crystal; space group; case; functional; theoretical band gap [eV]; experiment
rock-salt SrO; No. 225; -0.8% biaxial strain in the (001) plane; DD-r2SCANH; 6.06; unstrained SrO (Fm-3m): band gap = 5.7 eV